rhombohedral Pd3RhTe6 (R3) by GGA-PBEsol -> DOS near EF (about ±0.4 eV) 0.547 states/eV per atom
monoclinic Sn6Se5 (C2/m) by HSE06 -> calculated VBM–CBM gap 0.0 eV
monoclinic HgCd5Se6 (Cm), iodine dopant on a selenium site (ISe) (site 4 of 6), 1 in 18 by GGA-PBEsol -> calculated largest energy gap near the Fermi level 0.241 eV, calculated highest occupied to lowest unoccupied eigenvalue gap 0.000 eV
orthorhombic Al3PAs2 (010) (Cmc2_1), 10.3 Å film by r²SCAN -> E_vac − E_CBM 3.7 eV
tetragonal Pt10AlTiP2 (I4/mmm) by PBEsol+DMFT -> max. long-lived d moment (PM state) 0.186 μB, max. d-shell μ_inst 1.544 μB, quasiparticle mass renormalisation 1.060
monoclinic CsC2N5 (001) (C2/c), 6.0 Å film by LDA -> E_vac − E_CBM 2.2 eV
tetragonal SnCu8 (001) (I4/mmm), 5.6 Å film by HISS (remark: doubtful) -> work function Φ 4.3 eV
Sc2S2BrI (Pmm2) by GLLB-SC -> hole effective mass mh* harmonically averaged over directions 0.546 m_0
trigonal Al3N2As (P3m1), neutral aluminum vacancy (VAl) (site 6 of 6), 36-atom cell by HSE06 -> DOS near EF (about ±0.4 eV) 0.095 states/eV per atom
SrCa2Zn2 (C2/m), Ba substituting for Sr, 1 in 5 by HSE06 -> substitution energy 0.0 eV
tetragonal Mg2Sr3 (P4/mbm), zirconium dopant on a strontium site (ZrSr) (4-fold site), 1 in 18 by r²SCAN -> change in average atomic volume -3.193 %
monoclinic titanium trisulphide (TiS3) (P2_1/m) by r2SCAN+D3(BJ)-ATM -> calculated largest energy gap near the Fermi level 0.489 eV, calculated highest occupied to lowest unoccupied eigenvalue gap 0.489 eV; vs lab value: band gap 1.3 eV
tetragonal ordered CuS0.5Te0.5 (110) (I-42d), 5.8 Å film by BEEF-vdW -> work function Φ 5.6 eV
NbMnCoGa, (110) film, about 10 Å thick by GGA-PBEsol -> net magnetic moment μ 0.4 μB per atom
tetragonal ScBaP (101) (P4/nmm), 7.8 Å film by HSE06 -> DOS near EF (about ±0.2 eV) 0.905 states/eV per atom
TiNb2Mo3 (Amm2), (010) surface, 9.1 Å film by AM05 -> DOS near EF (about ±0.2 eV) 1.043 states/eV per atom
tetragonal TaCaNO2 (100) (I4/mcm), 10.9 Å film by WC -> E_vac − E_CBM 3.2 eV
NiSe2O5 (C2/c), neutral O vacancy (site 2 of 3), 32-atom cell by r²SCAN -> total magnetic moment per cell 0.000 μB, largest local magnetic moment (spin contribution) 1.700 μB
tetragonal GaCo2Nb2Sb (110) (I-42d), 6.1 Å film by GGA-PBEsol -> surface energy 2.4 J/m2
trigonal ordered Ta0.25Nb0.75Co2 (P3m1), neutral cobalt vacancy (VCo) (site 1 of 4), 36-atom cell, from the pure elements by r²SCAN -> E_form 2.2 eV
AgCd2GaS4 (Pmn21), Pt substituting for Ag, 1 in 4 by r²SCAN -> calculated largest energy gap near the Fermi level 0.417 eV, calculated highest occupied to lowest unoccupied eigenvalue gap 0.417 eV; vs lab value: undoped AgCd2GaS4 (Pmn21): band gap 2.28 eV (single crystal, 297 K, optical absorption edge)
tetragonal Li8N2Te (I4_1md), bromine dopant on a tellurium site (BrTe), 1 in 4 by LDA (remark: doubtful) -> total magnetic moment per cell 0.000 μB, largest local magnetic moment (spin contribution) 0.000 μB
Sr5MgIn4 (P4/mmm) by r²SCAN -> DOS near EF (about ±0.2 eV) 0.520 states/eV per atom
monoclinic ordered In0.625Ga0.375P0.5As0.5 (Cm), neutral gallium vacancy (VGa) (site 3 of 3), 32-atom cell, from the pure elements by SevenNet-0 (machine-learned potential) -> E_form 2.2 eV